| Crystal | Symmetry | Theory | Compression modulus [GPa] | experimental value |
|---|---|---|---|---|
| monoclinic BiSbSeTe2 | C2/m | MACE-MPA-0+D3(BJ) (machine-learned potential) | 34 | - |
| rhombohedral Al2Ga3PAs4 | R3m | LDA | 77 | - |
| triclinic In2CdSeS3 | P1 | MACE-MPA-0+D3(BJ) (machine-learned potential) | 37 | - |
| Hf2ZrS3Se3 | Cm | PBE+D3(BJ) | 37 | - |
| ThGeO4 | I41/amd | r²SCAN | 169 | bulk modulus 184 GPa (zircon, 300 K, high-pressure powder x-ray diffraction) |
| Cd3HgTe4 | P-43m | LDA | 47 | - |
| tetragonal Zr2Hf2Si4Se3S | I4mm | PET-OMAD-S (machine-learned potential) | 117 | - |
| rhombohedral InAl2GaO6 | R3 | PBEsol | 211 | - |
| rhombohedral Ge2Si2C | R3m | GFN1-xTB (tight binding) | 90 | - |
| indium monoantimonide-I | - | PBE+D4 | 42 | bulk modulus 46.6 GPa (293 K) |
| rock-salt NbC | Fm-3m | PBE | 302 | bulk modulus 300 GPa (room-temperature experiment of Brown et al. 1966) |
| LaScTaNbO8 | C2 | MACE-MPA-0 (machine-learned potential) | 138 | - |